First-principles data

RbLuTi2O6 (Amm2) by MACE-MPA-0 (machine-learned potential) (remark: without LO-TO splitting) -> highest Γ-point phonon frequency 764 cm⁻¹
BaSrSb4O12 (P2/m) by DFT (PBEsol) (remark: without LO-TO splitting) -> highest Γ-point phonon frequency 665 cm⁻¹
SiC (P3m1), (0001)-plane biaxial strain: +0.75% by DFT (PBE) (remark: without LO-TO splitting) -> highest Γ-point phonon frequency 901 cm⁻¹; vs observed: unstrained SiC (3-layer polytype, F-43m): highest zone-centre phonon = 795 cm⁻¹ (Raman)
TaBiSb2O10 (Pm) by MACE-MPA-0 (machine-learned potential) (remark: without LO-TO splitting) -> highest Γ-point phonon frequency 851 cm⁻¹
Sc3Ga2AlN6 (Cm), (100)-plane biaxial strain: +1.6% by DFT (PBE) (remark: without LO-TO splitting) -> highest Γ-point phonon frequency 701 cm⁻¹
Al7P6As (Cm) by GFN1-xTB (tight binding) (remark: without LO-TO splitting) -> highest Γ-point phonon frequency 403 cm⁻¹
HgMnSeTe (P3m1) by DFT (PBEsol) (remark: without LO-TO splitting) -> highest Γ-point phonon frequency 190 cm⁻¹
GeSc2Se2Te2 (Imm2) by MACE-MPA-0 (machine-learned potential) (remark: without LO-TO splitting) -> highest Γ-point phonon frequency 221 cm⁻¹
LaAgNi (P-6m2) by PET-OMat-S (machine-learned potential) (remark: without LO-TO splitting) -> highest Γ-point phonon frequency 184 cm⁻¹
MgGeZnO3 (P3m1) by MACE-MPA-0 (machine-learned potential) (remark: without LO-TO splitting) -> highest Γ-point phonon frequency 561 cm⁻¹
TaP (I41md), -4.5% uniaxial strain along [100], other dimensions held by DFT (PBEsol) (remark: without LO-TO splitting) -> highest Γ-point phonon frequency 430 cm⁻¹; vs observed: unstrained TaP (I41md): highest zone-centre phonon = 411 cm⁻¹ (single crystal, Raman at room temperature)
Zn2PBr, sheet by RPBE (remark: without LO-TO splitting) -> highest Γ-point phonon frequency 341 cm⁻¹
KNi2Se2 (I4/mmm) by r2SCAN meta-GGA (remark: without LO-TO splitting) -> highest Γ-point phonon frequency 226 cm⁻¹
CuAlO2 (P63/mmc), at the lattice parameters of CuGaO2 by DFT (PBEsol) (remark: without LO-TO splitting) -> highest Γ-point phonon frequency 756 cm⁻¹; vs observed: unstrained CuAlO2 (delafossite, R-3m): highest zone-centre phonon = 767 cm⁻¹ (powder, Raman spectroscopy)
PbTaNb2O6 (Amm2) by SevenNet-l3i5 (machine-learned potential) (remark: without LO-TO splitting) -> highest Γ-point phonon frequency 614 cm⁻¹
InAlPSb (P-4m2), -2% uniaxial strain along [100] by SevenNet-l3i5 (machine-learned potential) (remark: without LO-TO splitting) -> highest Γ-point phonon frequency 348 cm⁻¹
SnSi3 (Pmn21), at the lattice parameters of GeSi3 by DFT (PBE) (remark: without LO-TO splitting) -> highest Γ-point phonon frequency 542 cm⁻¹
InGaSe2, 2D form, biaxial in-plane strain ε = +4% by PBE+D3(BJ) (remark: without LO-TO splitting) -> highest Γ-point phonon frequency 247 cm⁻¹
Y2Sc2InN5 (R3m) by PET-OMAD-S (machine-learned potential) (remark: without LO-TO splitting) -> highest Γ-point phonon frequency 604 cm⁻¹
rhombohedral Sb (R-3m) by DFT (PBEsol) (remark: without LO-TO splitting) -> highest Γ-point phonon frequency 138 cm⁻¹; vs observed: highest zone-centre phonon = 150.1 cm⁻¹ (rhombohedral beta-antimony, Raman microscopy)
Ge3Hf3N8 (R3) by PET-OMat-S (machine-learned potential) (remark: without LO-TO splitting) -> highest Γ-point phonon frequency 819 cm⁻¹
D03 Fe3Ga (Fm-3m) by PET-OMat-S (machine-learned potential) (remark: without LO-TO splitting) -> highest Γ-point phonon frequency 267 cm⁻¹
Ge5Si (Imm2), -2% uniaxial strain along [100] by DFT-LDA (remark: without LO-TO splitting) -> highest Γ-point phonon frequency 402 cm⁻¹
BaSc2SnO6 (R32) by MACE-MPA-0 (machine-learned potential) (remark: without LO-TO splitting) -> highest Γ-point phonon frequency 703 cm⁻¹
ZnAl (R-3m) by PET-OMAD-S (machine-learned potential) (remark: without LO-TO splitting) -> highest Γ-point phonon frequency 282 cm⁻¹
AgCu5Sn2 (Amm2) by SevenNet-l3i5 (machine-learned potential) (remark: without LO-TO splitting) -> highest Γ-point phonon frequency 197 cm⁻¹
Hg4SSeTe2 (P3m1) by DFT (PBE) (remark: without LO-TO splitting) -> highest Γ-point phonon frequency 220 cm⁻¹
GaAl3N4 (P-43m) by DFT-LDA (remark: without LO-TO splitting) -> highest Γ-point phonon frequency 718 cm⁻¹
Ba2PbHfO6 (Fm-3m) by MACE-MPA-0 (machine-learned potential) (remark: without LO-TO splitting) -> highest Γ-point phonon frequency 722 cm⁻¹
AlOCl (Pmmn), +2% uniaxial strain along [100], other dimensions held by MACE-MPA-0+D3(BJ) (machine-learned potential) (remark: without LO-TO splitting) -> highest Γ-point phonon frequency 762 cm⁻¹
zinc-blende ZnS (F-43m) by DFT (PBEsol) (remark: without LO-TO splitting) -> highest Γ-point phonon frequency 282 cm⁻¹; vs observed: highest zone-centre phonon = 277 cm⁻¹ (Raman scattering at room temperature)
Co2PtNi (Pmmm) by EAM (force field) (remark: without LO-TO splitting) -> highest Γ-point phonon frequency 289 cm⁻¹